Simulation summary

According to LDA, SrAg2S2 (space group P-3m1) has a θ$_D$ from elastic constants of 262.9 K.

According to GFN1-xTB (tight binding), TiSi$_3$C$_4$ (space group Pmm2, no. 25) has a lowest q = 0 optical phonon frequency ν$_{opt}$ (minus sign if imaginary) of 165.1 cm⁻¹.

At the PET-MAD-S 1.6 (machine-learned potential) level, TiCoSi (space group P$\bar{6}$2m, no. 189) (+1.2% uniaxial strain parallel to [11$\bar{2}$0]) (remark: without LO-TO splitting) shows a highest Γ-point phonon frequency of 437 cm⁻¹.

At the PBEsol level, ZrPdGe (space group P-6m2) shows an elastic constant C$_{13}$ of 107.0 GPa, an elastic constant C$_{33}$ of 193.8 GPa, an elastic constant C$_{44}$ of 70.41 GPa, a direction-averaged Drude plasma frequency of 4.260 eV, an in-plane Drude plasma frequency of 3.230 eV and a Drude plasma energy ħω_p along the c axis of 5.795 eV.

According to HSE06, Ba$_2$MgCd$_3$Ge$_4$ (space group C222, no. 21) (under biaxial strain of -0.5% in the (001) plane) has a ΔE vs. the undeformed cell of 0.324 meV per atom and an average in-plane normal stress (+ tensile, − compressive) of -0.449 GPa.

According to PBEsol, Sn$_3$HgS$_4$ (space group Cmmm, no. 65) (remark: without LO-TO splitting) has a highest Γ-point phonon frequency of 230 cm⁻¹.

At the PBEsol level, Be$_2$Zn$_2$TeSe$_3$ (space group Pm, no. 6) (under biaxial strain of -2% in the (100) plane) shows an average volume per atom of 20 Å3/atom.

According to evGW0@r2SCAN, MgZnCdSnSe4 (space group I-4) has a calculated E$_g$ (direct) of 2.551 eV.

According to r2SCAN, LiBaSF (space group P4/nmm, no. 129) has a m$_e$* of 0.71 m₀.

According to PET-MAD-S 1.6 (machine-learned potential), MgTa$_2$Sn (space group P4/mmm, no. 123) has an elastic constant C$_{11}$ of 171.1 GPa, an elastic constant C$_{12}$ of 184.0 GPa, an elastic constant C$_{13}$ of 73.89 GPa, an elastic constant C$_{33}$ of 229.5 GPa and an elastic constant C$_{44}$ of 78.64 GPa.

At the LDA level, IrPt$_3$ (space group P4/mmm, no. 123) (remark: doubtful) shows a density of electronic states g(E) within roughly 0.2 eV on either side of the Fermi level of 1.506 states/eV per atom.

At the r2SCAN level, NiCuSb2 (space group P-3m1) (-1% biaxial strain in the (11-20) plane) shows an average volume per atom of 18 Å3/atom. When unstrained NiCuSb2 (P-3m1) is measured, the volume is 18.26 Å³/atom (diffraction).

According to LDA, HfWS$_2$Te$_2$ (space group P3m1, no. 156) has a density of electronic states g(E) within roughly 0.2 eV on either side of the Fermi level of 0.443 states/eV per atom.

At the optB86b-vdW level, V4MoW3 (space group Fmmm) (remark: doubtful: it includes the strain energy of another functional's geometry) shows an excess enthalpy over a mechanical mixture of Cmmm VMo and Cmmm VW of 1.268 meV per atom.

At the WC level, SrCa$_2$P$_2$ (space group P$\bar{3}$m1, no. 164) shows a calculated band gap E$_g$ of 1.6 eV.

According to LDA, Ba$_2$CrO$_6$Te (space group Fm$\bar{3}$m, cubic) has a magnetic moment of 0.4 μ_B/atom.